First-principles data

| compound | space group | system | theory | remark | result | observed |
|---|---|---|---|---|---|---|
| defect chalcopyrite CdGa2Se4 | I-4 | -3% biaxial strain in the (001) plane | DFT (LDA) | - | harmonic average of the effective mass of holes over crystal directions 0.265 m₀ | - |
| Ba2ZrTiO6 | P4mm | +3% biaxial strain in the (110) plane | DFT-PBE | - | cell volume per atom 14.8 Å3/atom | - |
| MnAu3B2C2 | P-6m2 | on the lattice of MnRh3B2C2 | DFT (LDA) | - | mean NN distance 1.934 angstrom; mean distance between the gold site and the 6 closest atoms 2.186 angstrom | - |
| PtAgCuTa | Pmmm | - | DFT-PBE | - | ρ 14.03 g/cc; mean NN distance 2.744 angstrom; lattice constant a 2.846 angstrom; b-axis length 4.693 angstrom; cell length c 4.851 angstrom; mean distance between the tantalum site and the 12 closest atoms 2.889 angstrom | - |
| BiTaBr8 | P2/m | - | r2SCAN+D3(BJ)-ATM | - | formation energy from the elements -1.07 eV per atom | - |
| PdGe | I-4m2 | - | DFT-PBEsol | - | cell volume per atom 16.6 Å3/atom | PdGe (Pnma): volume 15.75 Å³/atom (diffraction) |
| orthorhombic PtPdSi2 | Pmn21 | -1% biaxial strain in the (001) plane | TPSS | - | electronic DOS in a window of about ±0.2 eV centered on the Fermi energy 0.283 states/eV per atom | - |
| monoclinic PtCo3Ge2Si2 | Pm | - | DFT (r2SCAN) | - | distance from platinum to the closest atom in its first coordination shell 2.430 angstrom; first-shell Pt bond distance (max.) 2.922 angstrom | - |
| tetragonal Th2AlH4 | I4/mcm | - | r2SCAN+SOC | - | electronic DOS in a window of about ±0.4 eV centered on the Fermi energy 0.248 states/eV per atom | - |
| rhombohedral PbSi6C7 | R3m | - | GFN1-xTB (tight binding) | - | computed VBM–CBM gap 1.47 eV | - |
| hexagonal Ta2MoN3 | P-62m | - | DFT-PBE | - | electronic DOS in a window of about ±0.2 eV centered on the Fermi energy 0.580 states/eV per atom; spin polarisation of the electronic states near the Fermi level 27.99 %; max. atomic spin moment m_s 0.298 μB; isotropically averaged Drude plasma energy 4.218 eV; basal-plane Drude plasma energy ħω_p 3.574 eV; intraband plasma energy for polarisation parallel to the c axis 5.275 eV | - |
| hexagonal HfCo6Ge6 | P6/mmm | -1.2% biaxial strain in the (0001) plane | DFT-PBEsol | - | lattice constant a 4.919 angstrom; cell length c 7.734 angstrom; ρ 9.916 g/cc; mean NN distance 2.427 angstrom; distance from hafnium to the closest atom in its first coordination shell 2.627 angstrom; first-shell Hf bond distance (max.) 3.125 angstrom | - |
| monoclinic ordered SnGe0.5Si1.5N4 | Pm | -3% biaxial strain in the (010) plane | DFT (LDA) | - | computed VBM–CBM gap 2.19 eV | - |
| W2MoCrC4 | Pmm2 | -0.5% biaxial strain in the (001) plane | MACE-MPA-0 (machine-learned potential) | - | cell volume per atom 9.8 Å3/atom | - |
| cubic perovskite PbTiO3 | - | - | GW (G0W0@PBE) | - | computed direct gap E_g,dir 2.837 eV | - |
| trigonal InBN2 | P3m1 | - | DFT-PBEsol | - | lattice constant a 3.039 angstrom; cell length c 5.188 angstrom; ρ 6.150 g/cc; mean NN distance 1.702 angstrom | - |
| trigonal ordered Hg0.5Zn0.5S | P3m1 | - | PET-OMat-S (machine-learned potential) | - | Hill-averaged shear modulus G_H 22.48 GPa; aggregate Young's modulus Y (VRH) 59.61 GPa; elastic stiffness coefficient c11 82.75 GPa; elastic stiffness coefficient c12 41.91 GPa; elastic stiffness coefficient c13 38.94 GPa; elastic stiffness coefficient c33 111.6 GPa | - |
| tetragonal CrMn2GaN | P4/mmm | -3% biaxial strain in the (001) plane | DFT (LDA) | - | electronic DOS in a window of about ±0.2 eV centered on the Fermi energy 0.932 states/eV per atom; spin polarisation of the electronic states near the Fermi level 12.21 %; max. atomic spin moment m_s 0.805 μB; mean biaxial stress (tension positive) -21.48 GPa | - |
| berlinite (AlPO4) | - | at 5 GPa | DFT-PBEsol | - | lattice constant a 4.734 angstrom; cell length c 10.75 angstrom; ρ 2.912 g/cc; mean NN distance 1.576 angstrom; distance from aluminum to the closest atom in its first coordination shell 1.744 angstrom; first-shell Al bond distance (max.) 1.758 angstrom | AlPO4 (berlinite, P3121) at ambient pressure: density 2.62 g/cm³ (298 K); AlPO4 (α-quartz structure, P3121) at ambient pressure: a = 4.927, c = 10.918 Å (173 K, diffraction) |
| monoclinic Ni3In3Sn2 | Pm | - | DFT (r2SCAN) | - | cell volume per atom 18.9 Å3/atom | - |
| hexagonal ordered W0.5Mo0.5Se2 | P-6m2 | +2.4% biaxial strain in the (0001) plane, other dimensions held | PBE+D3(BJ) | - | conduction-band effective mass 0.73 m₀ | - |
| delta-MoN | P63mc | -2% uniaxial strain along [1-100] | DFT-PBEsol | doubtful: the cells may differ in a second way, such as a distortion that only some of them made, so their differences needn't come from the stated change | electronic DOS in a window of about ±0.4 eV centered on the Fermi energy 0.419 states/eV per atom; strain energy 6.586 meV/atom; stress along the uniaxial loading direction (positive for tension) -9.969 GPa | - |
| ordered In0.5Ga0.5S0.5Se0.5 | - | two-dimensional crystal, +0.5% biaxial strain in its plane | DFT (r2SCAN) | - | electron affinity χ 4.19 eV | - |
| rhombohedral Tl2CS | R-3m | - | PET-MAD-S 1.6 (machine-learned potential) | - | elastic stiffness coefficient c44 29.15 GPa; Poisson's ratio (Hill) 0.324; longitudinal acoustic velocity (polycrystalline average) 3.602 km s⁻¹; aggregate shear-wave velocity V_S 1.838 km s⁻¹; Debye temperature from elastic wave velocities 228.6 K | - |